Calculated properties

| crystal | symmetry | system | method | remark | result | measured |
|---|---|---|---|---|---|---|
| Mg₃Be₄Te₇ | C2 | - | r2SCAN+rVV10 | - | density 4.46 g/cm³; energy above competing phases 42 meV/atom; cohesive energy 3.41 eV/atom | - |
| ZnGa₂GeAs₄ | I4̄ | Hᵢ center | r2SCAN+rVV10 | - | binding energy of one added H atom -1.50 eV; volume that one added H atom takes up 16.7 Å³; change of the cell's net moment with one H atom added 0.00 μB | - |
| SbP₈ | P1̄ | - | r2SCAN+rVV10 | - | elongation of the equilibrium shape 1.24; flatness of the equilibrium shape 3.15; share of the equilibrium shape on its main form of face 59 %; mean surface energy of the equilibrium shape 0.39 J/m²; formation energy of a 5 nm particle 0.103 eV per atom; sphericity of the equilibrium shape 0.70 | - |
| FeTi3TaO10 | C2/m | ion: O, by: vacancy, directions: 1 | a search for hops corrected in HSE06 (with a learned potential, which alone relaxed some or all structures) | here with no correction for the supercell's size | migration barrier for O by vacancies along the easiest path, by HSE06 0.38 eV | - |
| NaSrHO | P4/nmm | - | r2SCAN | - | bulk modulus 53 GPa | - |
| BiSbSiO₆ | P312 | - | r2SCAN | - | net moment 0.00 μB per atom | - |
| Cs₄PtSn₉ | P2/c | - | r2SCAN+rVV10 | - | share of the equilibrium shape on its main form of face 29 % | - |
| PdV₂F₁₂ | P2₁ | - | r2SCAN+U+rVV10 | - | bulk modulus 24 GPa | - |
| Hf₂₁HgGe₂C₁₄Sb₁₂ | R3̄ | - | r2SCAN | - | energy of formation -0.77 eV per atom | - |
| RbK2VSe3S | Pnma | (011) surface, slab: large | the study of adsorption in HSE06+D4 (starting from r2SCAN+rVV10's structures) | - | adsorption energy of H by HSE06+D4 0.11 eV | - |
| Ca₇Zn₁₆GeSb₁₆ | Cm | - | HSE06 | - | energy of formation -0.48 eV per atom | - |
| Cs₂AuH₂ | P2₁/m | - | r2SCAN+rVV10 | - | calculated least direct gap 1.71 eV | - |
| HfZrO4 | P2/c | - | r2SCAN | - | energy of formation -3.73 eV per atom | - |
| Fe₂As | Amm2 | - | r2SCAN | - | bulk modulus 113 GPa | Fe2As (P4/nmm): bulk modulus = 168.6 GPa (high-pressure synchrotron X-ray diffraction) |
| Zn₃OF₄ | Cmcm | - | r2SCAN | - | electronic permittivity by r2SCAN 2.65 | - |
| KRh₂O₄ | Pmmn | (010) face | r2SCAN | - | surface energy 0.50 J/m² | - |